DFT results

[HSE] Zr2CB [P4mm, #99] (remark: doubtful: it includes the strain energy of another functional's geometry): ΔHf = -0.7 eV/atom
[HSE] V3GaO6 [R3, #146]: net spin moment = 0.6 μB/atom
[r²SCAN] SnGe4S2Te3 [Cm, #8]: atomic volume = 26 Å³/atom
[HSE] titanium monotelluride [Pnma, #62]: atomic volume = 21 Å³/atom; vs measured: TiTe (P63/mmc): volume = 20.34 Å³/atom (diffraction)
[GGA-PBEsol] W2CGe [R3m, #160] (remark: without LO-TO splitting): highest-frequency Γ mode without LO–TO splitting = 609 1/cm
[PET-OMat-S (machine-learned potential)] Ni2PdSn [P4/mmm, #123]: atomic volume = 14 Å³/atom
[GW (G0W0@PBEsol)] tin sesquioxide [C2/m, #12]: computed VBM–CBM gap = 2.2 eV
[DFT-LDA] Nb3As [Pm-3n, #223]: atomic volume = 16 Å³/atom; vs measured: Nb3As (P42/n): volume = 17.22 Å³/atom (diffraction)
[r²SCAN] Pt7Ag [Fm-3m, #225], at the lattice parameters of Pt7Ni (remark: without LO-TO splitting): highest-frequency Γ mode without LO–TO splitting = 231 1/cm
[DFT-LDA] rock-salt titanium nitride [Fm-3m, #225]: maximum zone-centre phonon frequency ω_max of the modelled cell = 580.5 1/cm, VRH Poisson's ratio = 0.224, polycrystalline longitudinal sound velocity = 10.38 km s⁻¹, polycrystalline transverse sound velocity = 6.191 km s⁻¹, θD from elastic constants = 977.0 K; vs measured: Poisson's ratio = 0.25, longitudinal speed of sound = 9.4 km/s (Brillouin scattering), transverse speed of sound = 5.72 km/s (Brillouin scattering), Debye temperature = 636 K (B1, calorimetric, computed per mole of metal atoms, not per mole of all atoms, low-temperature specific heat)
[BLYP] beta-NiMn, [001] axis strained by +4.5%, remaining dimensions unchanged (remark: without LO-TO splitting): highest-frequency Γ mode without LO–TO splitting = 194 1/cm
[GGA-PBEsol] NaGaIn2I6 [R-3, #148] (remark: doubtful): average electronic part of the relative permittivity = 6.734, directionally averaged long-wavelength refractive index = 2.595
[DFT-LDA] γ-lithium metaborate (remark: doubtful: it includes the strain energy of another functional's geometry): ΔHf = -2.8 eV/atom; vs measured: LiBO2 (P21/c): formation enthalpy = -246.7 kcal/mol (298 K)
[GGA-PBEsol] BaRaPd2O6 [P3m1, #156]: ΔHf = -1.5 eV/atom
[MACE-MPA-0 (machine-learned potential)] HfCo2Ga [Fm-3m, #225]: atomic volume = 13 Å³/atom
[B3LYP] Rb2PtSe2 [Immm, #71], +1.2% biaxial strain parallel to (100) (remark: without LO-TO splitting): highest-frequency Γ mode without LO–TO splitting = 203 1/cm
[HSE] TaNbCuAl3 [R3m, #160], under uniaxial strain of +2% in the [1-100] direction: energy relative to the unstrained structure = 5.180 meV per atom, uniaxial stress (+ tensile, − compressive) = 5.629 GPa
[DD-RSH-CAM] ScGaAl2N4 [Cm, #8], [001] axis strained by -3%, remaining dimensions unchanged: computed minimum direct energy gap = 5.346 eV
[GGA-PBEsol] Ba2InBiO6 [R-3, #148] (remark: doubtful): average electronic part of the relative permittivity = 6.540, directionally averaged long-wavelength refractive index = 2.557
[HSE] YAuP [P-6m2]: C13 = 62.72 GPa, C33 = 140.6 GPa, C44 = 57.61 GPa, VRH Poisson's ratio = 0.317, polycrystalline longitudinal sound velocity = 4.424 km s⁻¹, polycrystalline transverse sound velocity = 2.288 km s⁻¹
[r2SCAN+D3(BJ)] Cd6HfO8 [Fm-3m, #225]: hole effective mass (harmonic mean over directions) = 0.863 m_0
[HSE] TiCu2Ge [P4/mmm]: computed VBM–CBM gap = 0.0 eV
[r²SCAN] Cs2KLa3Te6 [C2/m]: ΔHf = -1.8 eV/atom
[mBEEF] Ga5P4Sb [Imm2], +0.5% biaxial strain in the (100) plane: computed VBM–CBM gap = 0.9 eV
[GGA-PBEsol] Sc3Ir2Cu [Cmmm, #65]: atomic volume = 16 Å³/atom
[AM05] Pd4Se [P-42_1c, #114], under uniaxial strain of +2.4% in the [001] direction: atomic volume = 15 Å³/atom
[MS2] AlTaPt2 [Pmm2]: density of states within about 0.2 eV of the Fermi energy = 0.431 states/eV per atom, mean carrier speed at the Fermi energy = 4.771 10⁵ m/s
[rev-vdW-DF2] CaCu2As2 [P-3m1] (remark: doubtful: it includes the strain energy of another functional's geometry): ΔHf = -0.4 eV/atom
[HSE03] CoCu2Ni [C2/m, #12]: computed VBM–CBM gap = 0.0 eV
[r²SCAN] Zn3CdSb4P4 [P1, #1]: maximum zone-centre phonon frequency ω_max of the modelled cell = 422.5 1/cm, ΔH_mix relative to CdSbP (C2) and ZnSbP (C2) = 6.520 meV per atom
[TASK] PbO [Imm2], +1.6% biaxial strain in the (001) plane: computed VBM–CBM gap = 2.4 eV; vs measured: unstrained PbO (litharge (α, tetragonal), P4/nmm): band gap = 1.9 eV
[HSE] BaSrFe2C6 [Fm-3m] (remark: doubtful): ΔHf = 1.7 eV/atom